DFT results

CO2 (R-3m) was studied in GW (G₀W₀@r2SCAN), where its theoretical bandgap equals 10.89 eV.
InGa₃Al₂N₆ (#156) was studied in WC, where its theoretical bandgap equals 1.09 eV.
Sc2Br4ICl (Cm) was studied in LDA (VWN), where its theoretical bandgap equals 2.50 eV.
Ta2AuZn (P4/mmm) was studied in DFT-HSE06, where its theoretical bandgap equals 0.00 eV.
FeCo₂NiN (#123) (on the lattice of FeCo2PdN) was studied in DFT-r2SCAN, where its theoretical bandgap equals 0.00 eV.
tetrataenite (NiFe) (+1% biaxial strain in the (110) plane) was studied in DFT-HSE06 (remark: doubtful: it relaxed to a cell whose proportions differ from the given one's by over 8%), where its theoretical bandgap equals 0.00 eV.
Within TPSS, Au₂HgSiTe₄ (#121) is found to have a theoretical bandgap of 0.00 eV.
Within DFT-HSE06, 2H-barium nickel trioxide (#194) (+3% biaxial strain in the (0001) plane, other dimensions held) is found to have a theoretical bandgap of 3.21 eV.
burnt lime (#194) was studied in WC, where its theoretical bandgap equals 3.13 eV. In experiments on CaO (Fm-3m), the band gap is 7.0 eV.
lead monoselenide (#139) (at 2 GPa) was studied in TM, where its theoretical bandgap equals 0.37 eV. As measured, PbSe (Fm-3m) at ambient pressure has a band gap of 0.26 eV (295 K, optical absorption edge).
Within WC, NbRh₃Ge₂ (#123) is found to have a theoretical bandgap of 0.00 eV.
dimagnesium silicate (#122) was studied in DFT-r2SCAN, where its theoretical bandgap equals 5.34 eV. When Mg2SiO4 (forsterite, Pnma) is measured, the band gap is 7.8 eV.
Within DFT-HSE06, Rb2NaHgF6 (Fm-3m) (on the lattice of Rb2NaZnF6) is found to have a theoretical bandgap of 0.00 eV.
Within DFT-HSE06, bismuth oxyselenide (#139) (+1.5% uniaxial strain along [001], other dimensions held) is found to have a theoretical bandgap of 1.17 eV.
Within DFT-HSE06, KHBr₂ (#166) (-2.4% uniaxial strain along [1-100]) is found to have a theoretical bandgap of 5.61 eV.
Within r2SCAN0, SrAg₂Te₂ (#69) is found to have a theoretical bandgap of 2.19 eV.